First-principles data

At the optB86b-vdW level, monoclinic F6GdK3 (space group P2_1/c, no. 14) (remark: without LO-TO splitting) shows a highest optical phonon frequency at Γ of 451 cm⁻¹. At the r2SCANh level, 1T-Se2Ti (remark: without LO-TO splitting) shows a highest optical phonon frequency at Γ of 311 cm⁻¹. As measured, LiBr (Fm-3m) has a highest zone-centre phonon of 170 cm⁻¹ (film, far-infrared transmission). According to BLYP, rock-salt LiBr (space group Fm-3m) (remark: without LO-TO splitting) has a highest optical phonon frequency at Γ of 78 cm⁻¹. Measurements on MgO3Ti (R-3) find a highest zone-centre phonon of 714 cm⁻¹ (powder, 293 K, Raman spectroscopy). According to RPBE, ilmenite MgO3Ti (remark: without LO-TO splitting) has a highest optical phonon frequency at Γ of 678 cm⁻¹. When SnO2 (P42/mnm) is measured, the highest zone-centre phonon is 777 cm⁻¹ (rutile, single crystal, B2g mode). At the PET-OMAD, harmonic, on a structure that the potential relaxed and DFT didn't level, rutile SnO2 (space group P42/mnm) (remark: without LO-TO splitting) shows a highest optical phonon frequency at Γ of 724 cm⁻¹. As measured, NNaO2 (Imm2) has a highest zone-centre phonon of 1327 cm⁻¹ (powder, Raman). At the DFT-PBEsol level, ferroelectric NNaO2 (remark: without LO-TO splitting) shows a highest optical phonon frequency at Γ of 1341 cm⁻¹. Experimentally, Cr2O4Zn (Fd-3m) has a highest zone-centre phonon of 688 cm⁻¹ (cubic spinel, single crystal, 300 K, Raman scattering). At the revPBE level, zincochromite (Cr2O4Zn) (remark: without LO-TO splitting) shows a highest optical phonon frequency at Γ of 630 cm⁻¹. As measured, Se2W (P63/mmc) has a highest zone-centre phonon of 310 cm⁻¹ (resonant Raman scattering). According to SCAN, 2H-Se2W (remark: without LO-TO splitting) has a highest optical phonon frequency at Γ of 310 cm⁻¹. In the lab, TiO2 (I41/amd) shows a highest zone-centre phonon of 639 cm⁻¹ (anatase, powder, Raman). At the r2SCAN, harmonic level, anatase TiO2 (space group I41/amd) (remark: without LO-TO splitting) shows a highest optical phonon frequency at Γ of 631 cm⁻¹. Experimentally, Co2O4Zn (spinel, Fd-3m) has a highest zone-centre phonon of 686.31 cm⁻¹ (A1g, Raman-active modes only, cation-disordered electrodeposited film). According to revTPSS, spinel Co2O4Zn (remark: without LO-TO splitting) has a highest optical phonon frequency at Γ of 696 cm⁻¹. In the lab, SZn (F-43m) shows a highest zone-centre phonon of 277 cm⁻¹ (Raman scattering at room temperature). According to r2SCAN+D3, sphalerite (SZn) (remark: without LO-TO splitting) has a highest optical phonon frequency at Γ of 281 cm⁻¹. At the BEEF-vdW level, sulvanite Cu3S4V (remark: without LO-TO splitting) shows a highest optical phonon frequency at Γ of 428 cm⁻¹. In experiments on Ag2MoO4 (Fd-3m), the highest zone-centre phonon is 872 cm⁻¹ (powder, 295 K, micro-Raman). According to vdW-DF-cx, spinel Ag2MoO4 (remark: without LO-TO splitting) has a highest optical phonon frequency at Γ of 833 cm⁻¹. Measurements on CuS (hexagonal, P63/mmc) find a highest zone-centre phonon of 474 cm⁻¹ (film, Raman spectroscopy). At the OFR2 level, covellite CuS (remark: without LO-TO splitting) shows a highest optical phonon frequency at Γ of 435 cm⁻¹. Measurements on PbSe (Fm-3m) find a zone-centre TO phonon of 44 cm⁻¹ (NaCl type, 77 K). According to DFT-HSE06, B1 PbSe (remark: without LO-TO splitting) has a highest optical phonon frequency at Γ of 28 cm⁻¹. Experimentally, InSb (F-43m) has a highest zone-centre phonon of 184.8 cm⁻¹. According to PBE+D3, InSb-I (remark: without LO-TO splitting) has a highest optical phonon frequency at Γ of 174 cm⁻¹. As measured, Mg2Si (Fm-3m) has a highest zone-centre phonon of 267 cm⁻¹ (at 300 K). According to LAK, antifluorite Mg2Si (remark: without LO-TO splitting) has a highest optical phonon frequency at Γ of 294 cm⁻¹. In experiments on BaO3Ru (R-3m), the highest zone-centre phonon is 625 cm⁻¹ (9-layer polytype, single crystal, 300 K, Raman scattering). At the r2SCAN, harmonic level, 9R-BaO3Ru (remark: without LO-TO splitting) shows a highest optical phonon frequency at Γ of 640 cm⁻¹. Measurements on C (Fd-3m) find a highest zone-centre phonon of 1332 cm⁻¹ (diamond, single crystal, Raman). According to PET-OMat, harmonic, on a structure that the potential relaxed and DFT didn't, C (space group Fd-3m) (remark: without LO-TO splitting) has a highest optical phonon frequency at Γ of 1245 cm⁻¹. Measurements on Ru2Si2U (I4/mmm) find a highest zone-centre phonon of 429.1 cm⁻¹ (body-centred tetragonal, single crystal, inelastic neutron scattering). At the DFT (LDA) level, tetragonal Ru2Si2U (space group I4/mmm, no. 139) (remark: without LO-TO splitting) shows a highest optical phonon frequency at Γ of 475 cm⁻¹. Measurements on CrN (Fm-3m) find a highest zone-centre phonon of 403 cm⁻¹ (film, 300 K, far-infrared ellipsometry). According to LAK, rock-salt CrN (remark: without LO-TO splitting) has a highest optical phonon frequency at Γ of 413 cm⁻¹. As measured, CuI (F-43m) has a highest zone-centre phonon of 126 cm⁻¹ (300 K, inelastic neutron scattering). At the r2SCAN+rVV10 level, zinc-blende CuI (remark: without LO-TO splitting) shows a highest optical phonon frequency at Γ of 138 cm⁻¹. According to r2SCAN+D4, hexagonal Be (space group P6_3/mmc, no. 194) (remark: without LO-TO splitting) has a highest optical phonon frequency at Γ of 716 cm⁻¹. According to r2SCAN-L, AsCNb2 MAX phase (space group P6_3/mmc, no. 194) (remark: without LO-TO splitting) has a highest optical phonon frequency at Γ of 588 cm⁻¹.